First-principles data

cubic C3Ge4Si in P-43m by WC (remark: doubtful: it includes the strain energy of another functional's geometry) -> excess enthalpy over a mechanical mixture of P-43m Si5C3 and P-43m Ge5C3 55.80 meV/atom
SnSi3 in Cm by PBE -> a-axis length 7.050 angstrom, lattice parameter b 4.071 angstrom, length of lattice vector c 7.084 angstrom, density 3.514 g cm⁻³, mean distance to the closest neighbouring atom 2.430 angstrom, mean interatomic distance between silicon and its 4 nearest neighbouring atoms 2.477 angstrom
VTa3Si4 in Pmm2, W substituting for Ta (site 2 of 3), 16.7% W by PBE -> density of states within about 0.4 eV of the Fermi energy 0.467 states/eV per atom
monoclinic HfPtSe3Te in Pm by r2SCAN+D3(BJ) -> a-axis length 6.142 angstrom, lattice parameter b 3.773 angstrom, length of lattice vector c 6.252 angstrom, conventional-cell β 90.55 degrees
rock-salt scandium nitride in Fm-3m, (0 0 1) surface plane, 8.9 Å thick film by PBEsol -> WF 3.55 eV
monoclinic cadmium metasilicate in C2/m, (1 0 0) surface plane, 13.5 Å thick film by LDA -> computed smallest direct gap 1.985 eV [experiment: bulk CdSiO3 (P21/c): band gap = 5.1 eV (powder, 10 K, synchrotron UV-VUV luminescence excitation edge)]
orthorhombic boron nitride in Fmm2, 2D form, 5-layer by LDA (remark: doubtful) -> conduction-band effective mass 0.53 mₑ
tetragonal CoNiSi4 in P4/nmm by PBEsol -> heat of formation -0.54 eV/atom